Computed values

- triclinic BaZnP2O7 (P-1): GGA-PBE mean atomic volume 14 Å3/atom; vs measured: volume 13.01 Å³/atom (diffraction)
- monoclinic Li2In2SiS6 (Cc): SCAN mean atomic volume 22 Å3/atom; vs measured: volume 21.87 Å³/atom (296 K, diffraction)
- hexagonal NbCo3 (P6_3mc): B3LYP mean atomic volume 13 Å3/atom
- monoclinic Na7Co2O6 (C2/c): r2SCAN0 mean atomic volume 14 Å3/atom; vs measured: volume 14.47 Å³/atom (diffraction)
- Ni3S2 (R32): MACE-MPA-0 (a learned potential that was trained on PBE), at its own relaxed structure and not DFT's mean atomic volume 13 Å3/atom; vs measured: volume 13.60 Å³/atom (diffraction)
- cubic perovskite CaTiO3: vdW-DF2 mean atomic volume 12 Å3/atom; vs measured: CaTiO3 (Pnma): volume 11.18 Å³/atom (diffraction)
- rock-salt TaN: vdW-DF-cx mean atomic volume 11 Å3/atom; vs measured: TaN (P6/mmm): volume 11.31 Å³/atom (diffraction)
- orthorhombic BaV2O6·H2O (P2_12_12_1): optB86b-vdW mean atomic volume 13 Å3/atom
- orthorhombic CrC6O6 (Pnma): vdW-DF2 mean atomic volume 16 Å3/atom; vs measured: volume 14.88 Å³/atom (11 K, diffraction)
- PrFe4P12 (Im-3): vdW-DF-cx mean atomic volume 14 Å3/atom; vs measured: volume 14.03 Å³/atom (diffraction)
- monoclinic Ga2S3 (Cc): optB86b-vdW mean atomic volume 22 Å3/atom; vs measured: volume 21.34 Å³/atom (294 K, diffraction)
- ReCl3 (R-3m): optB88-vdW mean atomic volume 26 Å3/atom; vs measured: volume 26.13 Å³/atom (diffraction)
- B2 CoAl (Pm-3m): MACE-MPA-0 (a learned potential that was trained on PBE), at its own relaxed structure and not DFT's mean atomic volume 12 Å3/atom
- antifluorite Rb2S (Fm-3m): PET-MAD (a learned potential that was trained on r2SCAN), at its own relaxed structure and not DFT's mean atomic volume 39 Å3/atom; vs measured: volume 37.31 Å³/atom (diffraction)
- CoGa3 (P42/mnm): B3LYP mean atomic volume 16 Å3/atom; vs measured: volume 15.64 Å³/atom (diffraction)
- monoclinic CsSbS2 (P2_1/c): vdW-DF3-opt2 mean atomic volume 32 Å3/atom; vs measured: volume 32.64 Å³/atom (diffraction)